{"formula": "FeIr3", "sg": "Pm-3m, no. 221", "case": "[110] axis strained uniaxially by +0.75%", "xc": "PET-OMat-S (machine-learned potential)", "strain energy E_s [meV atom⁻¹]": 0.948, "longitudinal stress in uniaxial tension (+) or compression (−) [GPa]": 2.863}
{"formula": "monoclinic benzene (C6H6)", "case": "biaxially strained by -3% in the (001) plane", "xc": "rVV10", "remark": "doubtful", "direction-averaged hole mass m_h (harmonic mean) [m_e]": 2.205}
{"formula": "Ti6CoAu", "sg": "I4/mmm, no. 139", "xc": "r2SCAN+rVV10", "volume per atom [Å^3/atom]": 15.8}
{"formula": "Ta3Os", "sg": "Pm-3n, no. 223", "case": "[110] axis strained uniaxially by +0.75%", "xc": "r2SCAN", "density of states within about 0.2 eV of the Fermi energy [states/eV per atom]": 0.562, "strain energy E_s [meV atom⁻¹]": 0.799, "longitudinal stress in uniaxial tension (+) or compression (−) [GPa]": 1.991}
{"formula": "ordered Ga0.6Al0.4As", "sg": "I-4m2, no. 119", "case": "[100] axis strained uniaxially by -1.5%", "xc": "HSE06", "remark": "doubtful: the k-mesh, or the interpolation on it, may be too coarse", "calculated E_gap [eV]": 1.87, "experimental value": "Ga0.6Al0.4As (alloy, F-43m): band gap 1.92 eV (film, 296 K, band-edge photoluminescence peak energy, composition by AES)"}
{"formula": "MgZr2Mo", "sg": "P4/mmm, no. 123", "case": "[001] axis strained uniaxially by +1.5%", "xc": "PBEsol", "volume per atom [Å^3/atom]": 20.1}
{"formula": "VMn2Si", "sg": "P4/mmm", "xc": "PBEsol", "net spin moment [μB/atom]": 0.20}
{"formula": "V3Ru4Zn", "sg": "R-3m, no. 166", "xc": "r2SCAN", "density of states within about 0.2 eV of the Fermi energy [states/eV per atom]": 0.656, "G_VRH [GPa]": 117.6, "Hill-averaged Young's modulus [GPa]": 306.5, "C11 [GPa]": 417.5, "C12 [GPa]": 181.0, "C13 [GPa]": 179.9}
{"formula": "CrBrI2", "sg": "Amm2, no. 38", "xc": "HSE06", "remark": "not the ground state; doubtful: it includes the strain energy of another functional's geometry", "relative energy E_rel (reference: Ama2 structure) [meV atom⁻¹]": -2.52}
{"formula": "HfMn3Ga8", "sg": "P3m1, no. 156", "case": "pressurized to 6 GPa", "xc": "TM", "density of states within about 0.4 eV of the Fermi energy [states/eV per atom]": 0.443, "spin polarization near E_F [%]": -0.77, "maximum site-projected spin moment [μ_B]": 3.476}
{"formula": "He", "sg": "Fm-3m, no. 225", "xc": "HSE06+BSE", "E_b^exc of the direct-exciton ground state [eV]": 5.628, "excitation energy of the lowest-lying bright excitonic state [eV]": 15.33, "n_BSE(589 nm)": 1.145}
{"formula": "Sn2MnSe3S3", "sg": "Cm, no. 8", "xc": "PBEsol+DMFT", "highest long-lived on-site d-electron moment in the paramagnetic (PM) phase [μ_B]": 3.415, "largest instantaneous d-shell moment m_inst [μ_B]": 3.622}
{"formula": "Ta2MoO8", "sg": "Cmm2, no. 35", "xc": "PET-MAD-S 1.6 (machine-learned potential)", "volume per atom [Å^3/atom]": 13.8}
{"formula": "L12 LaSn3", "sg": "Pm-3m, no. 221", "xc": "r2SCAN", "volume per atom [Å^3/atom]": 27.6, "experimental value": "volume 27.34 Å³/atom (diffraction)"}
{"formula": "RaMoF6", "sg": "R-3m, no. 166", "xc": "r2SCAN", "lattice parameter a [angstrom]": 7.641, "c [angstrom]": 7.463, "density ρ [g/cm3]": 5.755, "avg. NN distance r_NN [angstrom]": 2.074, "minimum first-shell distance around F [angstrom]": 1.964, "longest F bond length in the first coordination shell [angstrom]": 1.964}
{"formula": "In5AlP5Bi", "sg": "P3m1, no. 156", "xc": "PBEsol", "density of states within about 0.4 eV of the Fermi energy [states/eV per atom]": 0.174}
{"formula": "CsRbCaFeH6", "sg": "P3m1, no. 156", "xc": "LDA", "remark": "doubtful: it includes the strain energy of another functional's geometry", "formation energy per atom [eV atom⁻¹]": -0.33}
{"formula": "NbVB2", "sg": "P-1, no. 2", "xc": "rVV10", "remark": "doubtful: it includes the strain energy of another functional's geometry", "ΔE vs. Amm2 order [meV atom⁻¹]": 19.54}
{"formula": "GeMn2F6", "sg": "P-31m, no. 162", "xc": "PBEsol", "maximum site-projected spin moment [μ_B]": 4.538}
{"formula": "B2 USb", "xc": "r2SCAN", "elastic-constant Debye temperature T_D [K]": 182.2}
{"formula": "ScNi2TaO6", "sg": "R3", "xc": "r2SCAN", "remark": "doubtful", "electron band mass [m_e]": 4.25}
{"formula": "Sc5Co4Ga", "sg": "P4/mmm, no. 123", "xc": "r2SCAN", "lattice parameter a [angstrom]": 3.176, "c [angstrom]": 16.16, "density ρ [g/cm3]": 5.402, "avg. NN distance r_NN [angstrom]": 2.728}
{"formula": "ZrVMo2N4", "sg": "P-1, no. 2", "xc": "PBEsol", "B_0 [GPa]": 327}
{"formula": "Pb4H8N2S2", "sg": "C2/c, no. 15", "xc": "TASK", "calculated E_gap [eV]": 2.96}